DFT results

- HfZrGe2O8 in I-4, +0.75% biaxial strain in the (001) plane: SevenNet-0 (machine-learned potential) atomic volume 10.8 Å^3/atom
- Nb2CSn MAX phase in P6_3/mmc, no. 194: DFT (PBEsol) ΔHf -0.54 eV per atom
- Cd5ZnS6 in R3, no. 146, (0001)-plane biaxial strain: -2%: DFT (PBEsol) cell parameter a 6.906 Å, length of lattice vector c 20.25 Å, mass density 4.882 g cm⁻³, average nearest-neighbour interatomic distance 2.422 Å, shortest Zn–X distance (X in the first shell) 2.321 Å, longest Zn–neighbour distance in the first coordination sphere 2.341 Å
- M'-YTaO4 in P2/c, started as Pc: WC calculated band-gap energy 3.97 eV; vs experiment: optical gap 5.1 eV (at an unstated temperature, from absorption and luminescence, on a powder)
- In6Te7 in P2_1/m, no. 11: MACE-MPA-0 (machine-learned potential) ΔHf -0.29 eV per atom
- Cs2BaPbCl6 in P4/mmm, no. 123, at p = 2 GPa: DFT (PBE) cell parameter a 5.731 Å, length of lattice vector c 11.44 Å, mass density 3.637 g cm⁻³, average nearest-neighbour interatomic distance 3.056 Å, shortest Pb–X distance (X in the first shell) 2.774 Å, longest Pb–neighbour distance in the first coordination sphere 2.865 Å
- c-trizirconium tetranitride in I-43d, no. 220: WC calculated band-gap energy 0.78 eV; vs experiment: band gap 1.6 eV (cubic Th3P4 type, direct; spectroscopy combined with theory, soft X-ray spectroscopy)
- defect chalcopyrite zinc selenogallate, (001)-plane biaxial strain: -1%: DFT (PBEsol) (remark: without LO-TO splitting) highest-frequency Γ mode without LO–TO splitting 258 cm-1; vs experiment: unstrained ZnGa2Se4 (I-4): highest zone-centre phonon 259 cm⁻¹ (room-temperature Raman)
- Ti3Sn in Fm-3m: r2SCAN meta-GGA atomic volume 17.9 Å^3/atom
- BaCaSn2O6 in P4/mmm, no. 123: DFT (PBEsol) atomic volume 13.6 Å^3/atom
- Co4NiSi10 in Immm, no. 71, (001)-plane biaxial strain: -0.8%: r2SCAN meta-GGA atomic volume 12.4 Å^3/atom
- In5AlN6 in R3, no. 146: DFT (PBEsol) atomic volume 14.5 Å^3/atom
- wurtzite CuCl in P63mc, -2% uniaxial strain along [11-20]: GFN1-xTB (tight binding) E_strained − E_unstrained 0.921 meV/atom, σ_uniaxial (tensile > 0) -0.693 GPa
- Sn3N4 in I-43d: MACE-MPA-0 (machine-learned potential) G_Hill 39.65 GPa, modulus of elasticity (Hill average) 106.3 GPa, C11 136.1 GPa, C12 98.96 GPa, C44 65.49 GPa, ν_VRH 0.341; vs experiment: Sn3N4 (γ, spinel, Fd-3m): shear modulus 64 GPa (nanoindentation)
- Cd3SeTe2 in C222, no. 21, (100)-plane biaxial strain: -4.5%: MACE-MPA-0 (machine-learned potential) atomic volume 29.2 Å^3/atom
- Sn2GeSiO8 in I-4: DFT (PBE) effective mass of electrons 0.19 m0
- orthorhombic iron tetraboride: DFT (PBE) atomic volume 7.2 Å^3/atom; vs experiment: volume 7.28 Å³/atom (diffraction)
- Ga2Al2N3P in Pm, no. 6: HSE06@PBE calculated direct band gap 1.226 eV
- Li4H3O3Br in P2_1/m, no. 11: DFT (PBE) ε(0) 4.9
- Co2Cu in P-3m1, no. 164: MS2 DOS within ~0.2 eV of EF 0.756 states/eV per atom, avg. Fermi velocity vF 3.645 10⁵ m/s, spin polarisation near the Fermi level -57.23 %, largest single-site spin moment (m_max) 1.744 μ_B
- Rb4HCl3 in P4/mmm, no. 123, (100)-plane biaxial strain: -1.5%: DFT (PBEsol) (remark: without LO-TO splitting) highest-frequency Γ mode without LO–TO splitting 569 cm-1
- Ga2AsP in Cm, +1% uniaxial strain along [001]: HSE06@PBE calculated band-gap energy 1.85 eV; vs experiment: unstrained GaP0.5As0.5 (alloy, F-43m): band gap 2.05 eV
- MoNbS4 in P-6m2, no. 187, +2.4% equibiaxial strain in (0001), other strain components zero: PBE+D3(BJ) (remark: without LO-TO splitting) highest-frequency Γ mode without LO–TO splitting 429 cm-1
- L12 Pd3Fe in Pm-3m, -1.2% biaxial strain in the (001) plane: DFT (PBE) atomic volume 14.6 Å^3/atom